DFT results

ordered Hf₀.₂₅Zr₀.₅Ti₀.₂₅O₂ (Cm, no. 8)
functional: LDA
remark: doubtful: it includes the strain energy of another functional's geometry
formation energy: -3.68 eV per atom

ordered W₀.₈₇₅Mo₀.₁₂₅ (C2/m, no. 12), +2.4% (001) biaxial strain
functional: GFN1-xTB (tight binding)
E_strain: 27.15 meV per atom
average in-plane stress (σ_xx + σ_yy)/2 (tensile > 0): 9.686 GPa

CuZr (Cm), -1.2% biaxial strain in the (100) plane
functional: EAM (force field)
remark: doubtful: it relaxed to a cell whose proportions differ from the given one's by over 8%
E_strain: 2.403 meV per atom
average in-plane stress (σ_xx + σ_yy)/2 (tensile > 0): -1.724 GPa

ordered Al₀.₇₅Ga₀.₂₅N (P3m1, no. 156), pressurized to 3 GPa
functional: PBE
relative volume change: -1.530 %

NbMo (Cmmm, no. 65)
functional: PBE+D2
average volume per atom: 16.8 Å³ per atom

cubic perovskite BaRuO3 (Pm-3m)
functional: PBEsol
net spin moment: 0.23 μB/atom
expt.: saturation moment per atom 0.16 μB (3C cubic perovskite)

high quartz (SiO₂), +3% (0001) biaxial strain
functional: PBE
cell length a: 5.261 Å
cell length c: 5.382 Å
volumetric mass density: 2.320 g/cm^3
mean nearest-neighbour distance: 1.632 Å
shortest center-to-vertex distance in the O coordination polyhedron: 1.632 Å
longest O–neighbour distance in the first coordination sphere: 1.632 Å
expt.: unstrained SiO2 (β-quartz, P6222): a = 5.01, c = 5.446 Å, density 2.53 g/cm³ (high-temperature form)

CrPS₄ (C2/m, no. 12)
functional: rev-vdW-DF2
shortest center-to-vertex distance in the Cr coordination polyhedron: 2.378 Å
longest Cr–neighbour distance in the first coordination sphere: 2.435 Å

HfTiO4 (Pmc21), -0.75% biaxial strain in the (100) plane
functional: r²SCAN
remark: without LO-TO splitting
highest-frequency Γ mode without LO–TO splitting: 986 cm^-1

PbFCl-type CaFBr (P4/nmm)
functional: r2SCAN+D3(BJ)
calculated direct gap E_g,dir: 5.781 eV

Al₄C₂Ge (R3m, no. 160), pressurized to 6 GPa
functional: MACE-MPA-0 (machine-learned potential)
remark: doubtful: it relaxed to a cell whose proportions differ from the given one's by over 8%
average volume per atom: 13.6 Å³ per atom

RuCu (Pm-3m, no. 221), pressurized to 12 GPa
functional: PBE
density of electronic states g(E) within roughly 0.2 eV on either side of the Fermi level: 1.194 states/eV per atom
avg. Fermi velocity v_F: 3.935 10⁵ m/s